[r²SCAN] Ac2CuTcO6 (#14): largest atomic moment = 1.58 μB, magnetisation = 0.00 T, lead of parallel spins over the best other order = -129 meV per magnetic atom
[r²SCAN] ZnMnFe2S4 (#121): energy of formation = -0.75 eV per atom
[r²SCAN] K2HfS3 (#62): volume = 28.6 Å³ per atom
[r²SCAN] ordered Sc0.75In0.25N (#221): density = 5.41 g/cm³, energy above competing phases = 89 meV/atom, cohesive energy = 5.77 eV/atom
[the learned potential PET-OMATPES, at its own relaxed structure and not DFT's] Cr3VO5N (#7): volume in a learned potential, at its own relaxed structure = 9.79 Å³ per atom, formation energy in a learned potential, at its own relaxed structures = -2.201 eV per atom, energy above rivals in a learned potential, at its own relaxed structures = 39 meV per atom
[r2SCAN+U] CrReO4 (Cmmm): volume = 10.5 Å³ per atom [lab value: CrReO4 (C2/m): volume = 10.23 Å³/atom (diffraction)]
[HSE] Li2VCl4 (Cmmm): calculated band gap = 4.47 eV
[DD-RSH-CAM with spin-orbit coupling] GaAl3P4 (P21): calculated excess of the least direct gap over the band gap by DD-RSH-CAM = 0.00 eV
[HSE] KMgSb (P4/nmm): calculated band gap = 1.87 eV
[r²SCAN] BaPd4Ag (Cmmm): density = 9.32 g/cm³, energy above competing phases = -11 meV/atom, cohesive energy = 3.92 eV/atom, states at Fermi level = 0.52 per eV per atom
[r²SCAN] Tl3AlF6 (thallium hexafluoroaluminate) (#12): density = 7.28 g/cm³, energy above competing phases = -18 meV/atom, cohesive energy = 4.24 eV/atom
[HSE] RbCdAs (#187): calculated band gap = 0.32 eV
[r²SCAN] TiNiGa (P-62m), no spin: density = 7.16 g/cm³, cohesive energy = 4.64 eV/atom, states at Fermi level = 0.56 per eV per atom
[r²SCAN] CaGeF6 (#132): electronic permittivity by r2SCAN = 2.17
[r²SCAN] Na4P2O7 (#8): energy of formation = -2.35 eV per atom [lab value: Na4P2O7 (P212121): formation enthalpy = -760.8 kcal/mol, or -2.538 eV/atom (298 K)]
[r2SCAN+rVV10] LiBa2AsTe (#194): energy of formation = -1.54 eV per atom
[r²SCAN] PaIr2Ga (#194): bulk modulus = 204 GPa, shear modulus = 55 GPa, Young's modulus = 151 GPa
[r²SCAN] VO2 (vanadium dioxide) (#60): density = 4.74 g/cm³, energy above competing phases = 9 meV/atom, cohesive energy = 6.08 eV/atom, states at Fermi level = 0.15 per eV per atom [lab value: VO2 (P21/c): density = 4.65 g/cm³ (specific gravity), cohesive energy = 5.96 eV per atom (heats of formation)]
[r²SCAN] baddeleyite-type TiO2 (P21/c): volume = 9.7 Å³ per atom [lab value: volume = 8.68 Å³/atom (diffraction)]
[GGA-PBEsol] Ta2Ni9Be (P-3m1): volume = 11.2 Å³ per atom
[GGA-PBE] YCo2Si (#166): volume = 16.1 Å³ per atom
[r2SCAN+U] CeMn3Cr4O12 (#204): bulk modulus = 219 GPa
[r2SCAN+D4] S2O3F2 (P1): volume = 15.0 Å³ per atom
[r2SCAN+U] FeScTa2O8 (P2/m): net moment = 0.00 μB per atom
[GGA-PBE] ErPdSn (P-62m): energy of formation = -0.92 eV per atom
[r²SCAN] Mg16Ti3Si5O32 (#6): electronic permittivity by r2SCAN = 2.96
[HSE] NaLi3(SO4)2 (#1): calculated band gap = 7.16 eV
[GGA-PBE] ZrTaIr2 (#63): energy of formation = -0.69 eV per atom
[r2SCAN+D3] Lu2Si3O9 (#189): net moment = 0.00 μB per atom
[r2SCANh] Li2Mg3Zn2P4 (#111): calculated least direct gap = 0.42 eV, density = 2.79 g/cm³
[PET-OMat, harmonic (on a structure that the potential relaxed and DFT didn't)] BaFe2O3 (Immm), element: Fe: lowest optical phonon at Γ (negative if imaginary) by a learned potential = -91 cm⁻¹, highest phonon at Γ without the LO shift by a learned potential = 508 cm⁻¹, lowest phonon among the waves that double the cell (negative if imaginary) by a learned potential = -62 cm⁻¹, most imaginary phonon (negative, or 0 if there is none) by a learned potential = -91 cm⁻¹, top of the phonon spectrum by a learned potential = 572 cm⁻¹
[r2SCAN+U+rVV10] AlMoCl6 (#148): volume = 23.0 Å³ per atom